Calculated properties

Compound & Symmetry & Case & Functional & Remark & Computed electronic band gap [eV] & lab value \\
\hline
K$_{2}$CdBr$_{2}$Cl$_{2}$ & C2/m & - & HSE06 hybrid DFT & - & 4.53 & - \\
hexagonal diamond Si & P6$_{3}$/mmc & -3% biaxial strain in the (10-10) plane & HSE06 hybrid DFT & doubtful: the step to a band edge, which was taken from another method's bands, may not hold here & 0.39 & unstrained Si (4H, P63/mmc): optical gap 1.2 eV (single crystal) \\
B$_{2}$NP & R3m & +0.75% biaxial strain in the (0001) plane & SOGGA & - & 0.00 & - \\
In$_{4}$Ga$_{3}$P$_{3}$As$_{4}$ & R3m & +1.5% uniaxial strain along [0001] & GGA-PBEsol & - & 0.00 & - \\
MgBeHg$_{2}$Te$_{4}$ & I-42m & - & r²SCANh & - & 1.51 & - \\
MgZrZn & P4/nmm & +3.6% biaxial strain in the (001) plane & HSE12s & - & 0.00 & - \\
Mo$_{4}$AlSiN$_{2}$ & P-6m2 & on the lattice of Ti4AlSiN2 & v2-sregTM & - & 0.00 & - \\
In$_{2}$Al$_{2}$N$_{3}$As & Pmm2 & on the lattice of Ga2Al2N3As & HSE06 hybrid DFT & - & 0.00 & - \\
CoCrN$_{2}$ & P6$_{3}$mc & - & PBEsol+SOC & - & 0.00 & - \\
In$_{2}$Al$_{3}$As$_{3}$Sb$_{2}$ & R3m & - & HSE06 hybrid DFT & - & 0.28 & - \\
ZnPbSn2P3Sb & P1 & -0.5% biaxial strain in the (100) plane & mBJ & - & 0.44 & - \\
C40 CrSi$_{2}$ & P6$_{2}$22 & -1.5% biaxial strain in the (0001) plane & SCAN & - & 0.67 & unstrained CrSi2 (P6222): band gap 0.35 eV \\
AlB2-type WB$_{2}$ & - & - & HSE06 hybrid DFT & - & 0.00 & WB2 (P63/mmc): band gap 0 eV (metallic, no gap) \\
anatase-type ZrO$_{2}$ & - & at 8 GPa & HSE06 hybrid DFT & - & 5.67 & ZrO2 (phase not stated) at ambient pressure: band gap 5.7 eV (approximate) \\
Ag$_{2}$NiSn & P4/mmm & - & GGA-PBEsol & - & 0.00 & - \\
MgNi$_{3}$S$_{4}$ & P-43m & +4.5% shear strain between [001] and [110] & HSE06 hybrid DFT & - & 0.00 & - \\
SrMg5As4 & P-3m1 & on the lattice of SrMg5P4 & B3PW91 & - & 2.05 & - \\
K4SeSO6 & P3m1, trigonal & - & RS-DDH & - & 7.77 & - \\
TaRu$_{5}$Al$_{4}$ & P4/mmm & - & MS0 & - & 0.00 & - \\
TiAl$_{2}$Si & Cmcm & - & HSE06 hybrid DFT & - & 0.00 & - \\
Mn$_{4}$FeGa & C2/m & - & HSE06 hybrid DFT & - & 0.00 & - \\
VRh$_{2}$Ir & Ama2 & - & vdW-DF3-opt2 & - & 0.00 & - \\
TiAu$_{4}$Ag & C2/m & - & LDA (VWN) & - & 0.00 & - \\
Mg2Sn4Bi3As & Cm & - & DFT-LDA & - & 0.00 & - \\
Zr$_{2}$AuAg & I4/mmm & - & HSE06 hybrid DFT & - & 0.00 & - \\
Hf$_{3}$Au$_{6}$Zn$_{2}$Ga & Immm & on the lattice of Hf3Rh6Zn2Ga & HSE06 hybrid DFT & - & 0.00 & - \\
MnFeAl$_{2}$ & P4/mmm & +2% biaxial strain in the (100) plane, other dimensions held & r2SCAN meta-GGA & - & 0.00 & - \\
NaLiAgSb & F-43m & - & TASK & - & 1.20 & - \\
NaCuHgSnSe4 & I-4 & +2.4% biaxial strain in the (110) plane, other dimensions held & HSE06 hybrid DFT & - & 0.84 & - \\
LaBrI2 & P21/m & - & DD-RSH-CAM+SOC & - & 3.78 & - \\
PtRhCuAl & P4$_{2}$/mmc & - & r2SCAN meta-GGA & - & 0.00 & - \\
Mg$_{2}$TiAl & P4/mmm & on the lattice of Mg2TiSn & WC & - & 0.00 & - \\